First-principles data

According to r²SCAN+U, CaCu3Re4O12 [Im-3, cubic] has a largest atomic magnetic moment of 1.07 μ_B, a spontaneous magnetization of 0.00 T and an energy change from FM to the most stable non-FM ordering of -152 meV per magnetic atom.
In the lab, La2CuO4 (Cmce) shows an ordered moment of 0.6 μB (for Cu, neutron diffraction). According to r²SCAN+U, T′-lanthanum copper oxide [I4/mmm, tetragonal] has a largest atomic magnetic moment of 0.56 μ_B, a spontaneous magnetization of 0.00 T and an energy change from FM to the most stable non-FM ordering of -153 meV per magnetic atom.
At the r²SCAN+rVV10 level, Zr3O7 [P-1, triclinic] shows a largest atomic magnetic moment of 0.57 μ_B, a spontaneous magnetization of 0.00 T and an energy change from FM to the most stable non-FM ordering of -8 meV per magnetic atom.
At the DFT-HSE06 level, La2Tc3O9 [P-3c1, trigonal] shows a largest atomic magnetic moment of 1.64 μ_B, a spontaneous magnetization of 0.00 T and an energy change from FM to the most stable non-FM ordering of -281 meV per magnetic atom.
At the DFT-r2SCAN level, Fe2AlSn [Fm-3m, cubic] shows a largest atomic magnetic moment of 2.06 μ_B, a spontaneous magnetization of 0.00 T, a Fermi-level spin polarization magnitude of 0.00 % and an energy change from FM to the most stable non-FM ordering of -9 meV per magnetic atom.
According to r²SCAN+U, Li2Cu2MgZnCr2O8 [P2/m] (remark: the magnetic order is undecided) has a largest atomic magnetic moment of 2.44 μ_B, a spontaneous magnetization of 0.00 T and an energy change from FM to the most stable non-FM ordering of -32.4 meV per magnetic atom.
According to r²SCAN+rVV10, Zn3NiTe5 [P1, triclinic] has a largest atomic magnetic moment of 0.07 μ_B, a spontaneous magnetization of 0.00 T and a Fermi-level spin polarization magnitude of 0.00 %.
According to r²SCAN+rVV10, LiGdHfO4 [Pnma, orthorhombic] (remark: the magnetic order is undecided) has a largest atomic magnetic moment of 6.84 μ_B, a spontaneous magnetization of 0.00 T and an energy change from FM to the most stable non-FM ordering of 0.0 meV per magnetic atom.
According to DFT-r2SCAN, Ti16CrAl15 [P4/mmm, tetragonal] has a largest atomic magnetic moment of 3.00 μ_B, a spontaneous magnetization of 0.09 T, a Fermi-level spin polarization magnitude of 16 % and an energy change from FM to the most stable non-FM ordering of -39 meV per magnetic atom.
At the DFT-r2SCAN level, CoRhSi [Cmcm, orthorhombic] shows a largest atomic magnetic moment of 1.54 μ_B, a spontaneous magnetization of 0.00 T, a Fermi-level spin polarization magnitude of 0.00 % and an energy change from FM to the most stable non-FM ordering of -67.9 meV per magnetic atom.
According to r²SCAN+U, MnGaO2(BO3) [P21/c, monoclinic] has a largest atomic magnetic moment of 2.58 μ_B, a spontaneous magnetization of 0.49 T and an energy change from FM to the most stable non-FM ordering of 2.5 meV per magnetic atom.
At the DFT-r2SCAN level, Rb3BaNi2Ir2O12 [R3m, rhombohedral] (remark: the magnetic order is undecided) shows a largest atomic magnetic moment of 1.78 μ_B, a spontaneous magnetization of 0.30 T, a Fermi-level spin polarization magnitude of 100 % and an energy change from FM to the most stable non-FM ordering of 2 meV per magnetic atom.
According to r²SCAN+U+rVV10, Cu4GeO6 [C222, orthorhombic] has a largest atomic magnetic moment of 0.66 μ_B, a spontaneous magnetization of 0.00 T and an energy change from FM to the most stable non-FM ordering of -25.2 meV per magnetic atom.
At the DFT-r2SCAN level, MnInAs [P4/nmm, tetragonal] shows a largest atomic magnetic moment of 3.83 μ_B, a spontaneous magnetization of 0.00 T, a Fermi-level spin polarization magnitude of 0.00 % and an energy change from FM to the most stable non-FM ordering of -304 meV per magnetic atom.
According to DFT-r2SCAN, CaCdVO3Te [P1] (remark: the magnetic order is undecided) has a largest atomic magnetic moment of 0.74 μ_B, a spontaneous magnetization of 0.08 T and an energy change from FM to the most stable non-FM ordering of 0.0 meV per magnetic atom.
According to DFT-r2SCAN, Ca3RuO5 [P4/mbm, tetragonal] (remark: the magnetic order is undecided) has a largest atomic magnetic moment of 1.08 μ_B, a spontaneous magnetization of 0.20 T, a Fermi-level spin polarization magnitude of 100 % and an energy change from FM to the most stable non-FM ordering of 0.0 meV per magnetic atom.
According to r²SCAN+U, TiGeO2 [Cmmm, orthorhombic] (remark: the magnetic order is undecided) has a largest atomic magnetic moment of 0.19 μ_B, a spontaneous magnetization of 0.01 T and a Fermi-level spin polarization magnitude of 13 %.
At the r²SCAN+U level, Li3Mn(CO3)2(O2) [P-1, triclinic] shows a largest atomic magnetic moment of 3.41 μ_B, a spontaneous magnetization of 0.00 T and an energy change from FM to the most stable non-FM ordering of -1 meV per magnetic atom.
When YMgCo4 (F-43m) is measured, the ordered moment is 1 μB (for Co, spontaneous magnetization per Co atom). According to DFT-r2SCAN, YMgCo4 [F-43m, cubic] has a largest atomic magnetic moment of 1.72 μ_B, a spontaneous magnetization of 0.75 T, a Fermi-level spin polarization magnitude of 65 % and an energy change from FM to the most stable non-FM ordering of 64 meV per magnetic atom.
According to r²SCAN+rVV10, Tl2CuFeGa2Te6 [P-4m2, tetragonal] has a largest atomic magnetic moment of 3.35 μ_B, a spontaneous magnetization of 0.00 T and an energy change from FM to the most stable non-FM ordering of -357 meV per magnetic atom.
According to DFT-r2SCAN, Ag2TaXeF11 [C2/c, monoclinic] has a largest atomic magnetic moment of 0.38 μ_B, a spontaneous magnetization of 0.00 T and an energy change from FM to the most stable non-FM ordering of -15 meV per magnetic atom.
According to DFT-r2SCAN, SrV3NSe4 [Amm2, orthorhombic] has a largest atomic magnetic moment of 1.51 μ_B, a spontaneous magnetization of 0.00 T and an energy change from FM to the most stable non-FM ordering of -64 meV per magnetic atom.
According to DFT-r2SCAN, Ba7Tc8O24 [Pm-3m, cubic] has a largest atomic magnetic moment of 1.28 μ_B, a spontaneous magnetization of 0.00 T, a Fermi-level spin polarization magnitude of 0.00 % and an energy change from FM to the most stable non-FM ordering of -328 meV per magnetic atom.
At the r²SCAN+U level, Ni2O3 (dinickel trioxide) [C2/m, monoclinic] (remark: the magnetic order is undecided) shows a largest atomic magnetic moment of 1.67 μ_B, a spontaneous magnetization of 0.00 T and an energy change from FM to the most stable non-FM ordering of -55.5 meV per magnetic atom.